First-principles data

Q: What does DFT (PBEsol) give for tetragonal Hg$_{2}$PbS$_{2}$Se (No. 119)?
A: The mean atomic volume is 29.6 Å³ per atom.

Q: What does DFT (PBEsol) give for Ga (Im-3m) (remark: doubtful)?
A: The mean atomic volume is 18.1 Å³ per atom.
In the lab, Ga (Cmcm) shows a volume of 18.63 Å³/atom (220 K, diffraction).

Q: What does DFT (PBEsol) give for hexagonal ordered Ta$_{0.5}$Nb$_{0.5}$Co$_{3}$ (No. 187) (+1.2% uniaxial strain along [0001])?
A: The DOS within ~0.2 eV of E$_{F}$ is 0.958 states/eV per atom, the E$_{strained}$ − E$_{unstrained}$ is 2.018 meV per atom and the stress along the uniaxial loading direction (positive for tension) is 4.921 GPa.

Task: estimate the vdW-DF-cx result for orthorhombic hafnium cobalt nickel germanide (HfCo$_{5}$NiGe$_{6}$) (No. 35) (at 10 GPa).
Answer: calculated bandgap 0.00 eV

Q: What does LAK give for rhombohedral Pb-Bi compound PbBi (No. 166)?
A: The ΔE$_{f}$ is 0.15 eV atom⁻¹.

Task: estimate the HSE06@PBE result for InGa3Te4 (P3m1) (-2% uniaxial strain along [1-100]).
Answer: calculated bandgap 0.55 eV

Q: What does DFT (PBEsol) give for monoclinic titanium molybdenum platinum silicide (Ti$_{2}$MoPtSi$_{4}$) (No. 6) (at 4 GPa)?
A: The mean atomic volume is 14.3 Å³ per atom.

Task: estimate the PET-OMat-S (machine-learned potential) result for monoclinic lithium iron sulfide (LiFeS$_{2}$) (No. 12) (remark: not the ground state).
Answer: ΔE$_{f}$ -0.69 eV atom⁻¹

Task: estimate the r²SCAN+rVV10 result for rhombohedral cadmium tin oxide (CdSnO$_{3}$) (No. 155) (on the lattice of ZnSnO3).
Answer: calculated bandgap 1.60 eV
Experiment gives unstrained CdSnO3 (Pnma) a band gap of 3.0 eV (powder).

Q: What does DFT (PBE) give for a 2D slab of yttrium iodide (YI$_{3}$) (on the lattice of SbI3)?
A: The conduction-band effective mass is 1.24 m0.

Q: What does GW (G0W0 from PBE) give for zinc-blende GaN (No. 216)?
A: The calculated direct band gap is 2.924 eV.
Experimentally, it has a band gap of 3.23 eV (β, 300 K, direct).

Q: What does rev-vdW-DF2 give for rhombohedral SnCd$_{4}$SeTe$_{4}$ (No. 160) (on the lattice of SnGe4SeTe4)?
A: The calculated bandgap is 0.00 eV.

Q: What does r2SCAN meta-GGA give for rock-salt GeSe (Fm-3m) (at 1 GPa)?
A: The lattice parameter along the a axis is 5.587 Å, the crystal density is 5.775 g/cc, the ⟨d$_{NN}$⟩ is 2.793 Å, the minimum first-shell distance around Se is 2.793 Å, the distance from Se to its farthest first-shell neighbor is 2.793 Å and the ΔV/V is -1.591 %.
When GeSe (high-temperature cubic B1, Fm-3m) at ambient pressure is measured, a = 5.73 Å. When GeSe (orthorhombic, Pnma) at ambient pressure is measured, the density is 5.6 g/cm³ (298 K).

Q: What does DFT (PBE) give for rhombohedral ordered ZnS$_{0.6}$Se$_{0.4}$ (No. 160)?
A: The lattice parameter along the a axis is 3.932 Å, the c-axis lattice parameter is 48.28 Å, the crystal density is 4.477 g/cc and the ⟨d$_{NN}$⟩ is 2.383 Å.

Q: What does DFT (PBEsol) give for orthorhombic lithium iron fluoride (LiFeF$_{3}$) (No. 36)?
A: The maximum local spin moment is 3.499 Bohr magnetons.

Q: What does DFT (PBE) give for MgPb2S2Se (Imm2) (+1.5% biaxial strain in the (100) plane)?
A: The mean atomic volume is 25.7 Å³ per atom.